* platinum copper germanide (Pt2Cu5Ge) (space group Pbam, no. 55), neutral Ge vacancy, simulation box of 32 atoms: HISS DOS within ~0.4 eV of E_F 0.216 states/eV per atom
* intermetallic CaIn3Bi2 (space group C2/c, no. 15), (0 0 1) facet, 13.4 Å thick layer: HSE06 hybrid DFT (remark: doubtful: it includes the strain energy of another functional's geometry) surface formation energy 0.36 J m⁻²
* stannite Cu2ZnSiTe4 (space group I-42m), C substituting for Si, 1 in 5: GW (G₀W₀@r²SCAN) (remark: doubtful) calculated widest DOS gap near the Fermi level E_F 0.468 eV [measured: undoped Cu2ZnSiTe4 (tetragonal, I-42m): band gap 1.47 eV]
* chromium aluminum selenide (CrAlSe3) (space group P2_1/m, no. 11), two-dimensional (2D) nanosheet, 2-layer-thick film: PBEsol+DMFT calculated bandgap 1.15 eV
* intermetallic BaSr3Zn2 (space group C2/m, no. 12), neutral H interstitial, simulation box of 36 atoms: r2SCAN meta-GGA largest host-atom relaxation distance 0.214 Å
* Al5N3O3 (space group Pmm2, no. 25), S replacing O (2-fold site), on 1 of 12 sublattice sites: HSE06 hybrid DFT calculated widest DOS gap near the Fermi level E_F 3.857 eV, calculated energy of the lowest unoccupied state relative to the highest occupied state 3.857 eV
* alpha-titanium aluminum carbide 312, O replacing C, on 1 of 16 sublattice sites: r2SCAN meta-GGA lattice constant a 3.067 Å, lattice parameter c 18.57 Å, mean dopant–neighbour distance over the 6 closest atoms 2.149 Å, per-atom volume change ΔV/V_0 -0.519 %
* Sn2In6Ag2Au5Cu (space group Fmm2, no. 42): r2SCAN meta-GGA density 10.90 g/cm3, average distance from each atom to its closest neighbor 2.769 Å, lattice constant a 7.291 Å, b-axis length 8.757 Å, lattice parameter c 20.90 Å, mean nearest-neighbour (NN) distance of gold for a coordination number of 9 2.939 Å
* CdZn2Se3 (space group Cc), (010) surface, 18.4 Å film: HISS calculated minimum direct energy gap 2.661 eV
* La5Ga4Al (space group P4/mmm), neutral Al vacancy, 40-atom cell: HSE06 hybrid DFT DOS within ~0.4 eV of E_F 0.488 states/eV per atom
* intermetallic MoAl5 (space group R-3c, no. 167), Fe replacing Al (next to 9 Al and 3 Mo), 3.33% Fe-doped: HSE06 hybrid DFT DOS within ~0.4 eV of E_F 0.150 states/eV per atom, spin polarisation in the vicinity of the Fermi level -5.02 %, total spin moment per cell 2.926 Bohr magnetons, max. atomic spin moment m_s 2.855 Bohr magnetons
* calcium lanthanum selenide (CaLa4Se5) (space group I4/m, no. 87): N12 DOS within ~0.4 eV of E_F 0.833 states/eV per atom
* intermetallic Zr3Ir (space group C2, no. 5), Co replacing Ir, on 1 of 8 sublattice sites: r2SCAN meta-GGA DOS within ~0.4 eV of E_F 1.097 states/eV per atom
* silver gold sulfide (AgAuS) (space group P2_1/m, no. 11), neutral Au vacancy, 36-site supercell, all Δμ = 0 relative to the elemental phases: rev-vdW-DF2 (remark: doubtful: it includes the strain energy of another functional's geometry) defect formation enthalpy ΔH_f 0.72 eV
* intermetallic Pd4AuCu, (110)-cut slab, approx. thickness 12 Å, Li instead of the outermost Au: AM05 (remark: doubtful) work function φ 4.52 eV
* Zn4CdSeTe4 (space group Cm, no. 8), Sb replacing Cd, on 1 of 5 sublattice sites: DFT (PBEsol) total spin moment per cell 1 Bohr magnetons, max. atomic spin moment m_s 0.297 Bohr magnetons
* intermetallic MnCu6Ga (space group Amm2, no. 38), Au replacing Cu (site 2 of 4), on 1 of 24 sublattice sites: DFT (PBEsol) DOS within ~0.4 eV of E_F 0.411 states/eV per atom, total spin moment per cell 0.069 Bohr magnetons, max. atomic spin moment m_s 3.631 Bohr magnetons
* iron monostannide (space group Cmmm, no. 65): r2SCAN meta-GGA DOS within ~0.4 eV of E_F 0.513 states/eV per atom, spin polarisation in the vicinity of the Fermi level -11.77 %, max. atomic spin moment m_s 2.417 Bohr magnetons [measured: FeSn (P6/mmm): ordered moment 1.85 μB (for Fe, at 100 K, by neutron diffraction, on a powder)]
* Al2CoRh2CrTi2 (space group P-4m2, no. 115), Ru replacing Rh (site 1 of 2), on 1 of 8 sublattice sites: DFT (PBEsol) (remark: doubtful: the average over energy may be far from the value at the Fermi level itself, and can even change the other way) spin polarisation in the vicinity of the Fermi level -66.21 %
* intermetallic MgY2 (space group Cmcm, no. 63), (0 0 1) facet, 5.4 Å thick layer: r2SCAN meta-GGA average distance from each atom to its closest neighbor 3.242 Å, distance between the top and bottom atomic planes of the slab 3.672 Å, shortest interatomic contact 3.184 Å
* vanadium platinum selenide (VPtSe4) (space group C2/m, no. 12), two-dimensional (2D) nanosheet, 2-layer-thick film: rVV10 max. atomic spin moment m_s 1.101 Bohr magnetons
* Ag2MgGeSe4 (space group I-4, no. 82): HISS CBM effective mass 0.16 mₑ
* Sc3PTe (space group P-1, no. 2), neutral O interstitial, simulation box of 30 atoms: HISS DOS within ~0.4 eV of E_F 0.507 states/eV per atom
* Pb4STe2Se (space group I4/mmm): GFN1-xTB (tight binding) (remark: doubtful: the cell and its end members may not have kept one structure) mixing enthalpy with respect to P4/mmm Pb4STe3 and P4/mmm Pb4SSe3 10.95 meV atom⁻¹